Computed values

YScIn₂N₄ (Pm) | PBEsol | lattice parameter along the a axis 5.700 Å | lattice parameter b 3.324 Å | lattice parameter c 10.85 Å | lattice parameter β (conventional cell) 99.50 °
AgGaNBr(112̄0) (R3m), t_film = 5.0 Å | HSE06 | calculated energy gap 1.69 eV
GeSb2SeTe3 (Cm), sheet, 1 layer | r2SCAN+rVV10 (remark: doubtful) | E_vac − E_VBM 4.87 eV
chalcopyrite CuAlS₂, neutral point defect Cu_Al, supercell of 32 atoms | PBEsol+D3(BJ)+U (remark: doubtful: the moment doesn't fit the electron count, so bands are partly filled on this k-mesh) | total magnetic moment per cell 0.589 μ_B | maximum local spin moment 0.056 μ_B
CsLiBr₂(100) (P4/nmm), t_film = 13.1 Å | HSE06@PBE | electron affinity 1.51 eV
cubic ZnSe(110), t_film = 6.0 Å | PBEsol | electron affinity 3.74 eV; vs experiment: electron affinity 4.12 eV ((110) face, photoemission ionisation energy minus band gap)
rutile-type CaBr₂(001), t_film = 4.4 Å | SCAN | electron affinity 2.32 eV
CdPbSeTe(112̄0) (P3m1), t_film = 6.9 Å | HSEsol | calculated energy gap 2.17 eV
La₂IrAgSb₂(112̄0) (R3m), t_film = 7.1 Å | PBE | surface energy γ 0.75 J m⁻²
IrCo(001) (C2/m), t_film = 8.6 Å | RPBE | electronic density of states near the Fermi level (within about 0.2 eV) 1.535 states/eV per atom | spin polarization near the Fermi level -16.00 % | maximum local spin moment 1.684 μ_B
graphite (C) (P6₃/mmc), point defect N_C (site 1 of 2), doped with 2.08% nitrogen | rev-vdW-DF2 (remark: doubtful) | total magnetic moment per cell 0.159 μ_B | maximum local spin moment 0.015 μ_B
NaLaHf₂O₆ (I4̄2m) | HSE06@PBE (remark: doubtful) | calculated energy gap 6.01 eV
LaYO3 (P21/m), (010) surface, 7.5 Å film | vdW-DF-C09 | E_vac − E_VBM 4.17 eV
MgZn₅O₆ (Cm) | MACE-MPA-0+D3(BJ) (machine-learned potential) | bulk modulus 139 GPa
In₂GaSb₃ (P3m1) | SevenNet-0 (machine-learned potential) | E_form -0.12 eV/atom
Bi₂Sb₂S₃Te₃ (Cm) | HSE06 | calculated energy gap 0.39 eV